tetragonal TiPtCu [P4/nmm] (at the lattice parameters of TiPtAu) was studied in r2SCAN+SOC, where its theoretical electronic band gap equals 0.0 eV.

As measured, Zr2Al (phase not stated) has a band gap of 0 eV (metallic, no gap). Within rSCAN, tetragonal Zr2Al [I4/mcm] is found to have a theoretical electronic band gap of 0.0 eV.

Within PET-MAD-S 1.6 (machine-learned potential), cubic KNaCaSn [F-43m] is found to have an E_f of -0.4 eV atom⁻¹.

orthorhombic PbSnSeS [Pmm2] (ε_biax = +1% in the (100) plane) was studied in SevenNet-l3i5 (machine-learned potential) (remark: without LO-TO splitting), where its top zone-centre optical mode equals 200 cm⁻¹.

tetragonal Fr2NbSeCl5 [I4mm] was studied in PET-MAD-S 1.6 (machine-learned potential), where its E_f equals -1.8 eV atom⁻¹.

When CaF2 (Fm-3m) is measured, the longitudinal speed of sound is 6800 m/s, the transverse speed of sound is 3.64 km/s (isotropic average) and the Debye temperature is 475 K (calorimetric, Debye fit to heat capacity data, heat capacity fit). Within GGA-PBEsol, CaF2 [Fm-3m] is found to have a longitudinal wave velocity of the polycrystalline aggregate of 6.657 km/s, a shear sound speed (polycrystalline) of 3.603 km/s and a Debye temperature from elastic wave velocities of 505.0 K.

In experiments on CuV2O6 (P-1), the ordered moment is 0.7 μB (triclinic, for Cu, 0 K, powder neutron diffraction with NMR extrapolation). triclinic CuV2O6 [P-1] was studied in PBEsol+SOC, where its maximum local spin moment equals 0.543 Bohr magnetons and its largest single-atom μ_orb (magnitude) equals 0.041 Bohr magnetons.

Within GGA-PBEsol, orthorhombic Pb3HgSTe3 [Amm2] (remark: doubtful) is found to have a CBM effective mass of 0.21 m₀.

Within HSE06+D3(BJ), monoclinic ReMo2S3Se2Te [Cm] (remark: doubtful: the cell and its end members may not have kept one structure) is found to have an energy of mixing ΔE_mix (reference states: Mo3S3Se2Te and Re3S3Se2Te, both in space group Cm) of 39.97 meV per atom.

Within HSE, tetragonal MgSc2Au [P4/mmm] is found to have a density of states within about 0.2 eV of the Fermi energy of 0.502 states/eV per atom, a mean Fermi speed of 5.729 10⁵ m/s, a VRH shear modulus G of 46.24 GPa, a VRH-averaged elastic modulus E of 114.1 GPa, a C11 of 128.7 GPa and a C12 of 55.87 GPa.

orthorhombic W3Zn2CdAl6 [Fmmm] was studied in vdW-DF3-opt2, where its density of states within about 0.4 eV of the Fermi energy equals 0.139 states/eV per atom.

orthorhombic TaPt2 [Cmcm] was studied in r²SCAN, where its longest Pt–neighbour distance in the first coordination sphere equals 3.192 angstrom.

monoclinic LaScGe2O7 [C2] was studied in r²SCAN, where its CBM effective mass equals 0.50 m₀.

Within HSE12s+SOC, hexagonal YNi3Cu2 [P6/mmm] is found to have a cell volume per atom of 14 A^3/atom.

cubic ZrNiCuAl [F-43m] was studied in MS2, where its density of states within about 0.2 eV of the Fermi energy equals 0.439 states/eV per atom and its mean Fermi speed equals 3.818 10⁵ m/s.

tetragonal Cr2NiPt5 [I4/mmm] was studied in rev-vdW-DF2 (remark: doubtful: it includes the strain energy of another functional's geometry), where its energy of mixing ΔE_mix (reference states: CrPt3 and CrNi3, both in space group Pm-3m) equals -11.18 meV per atom.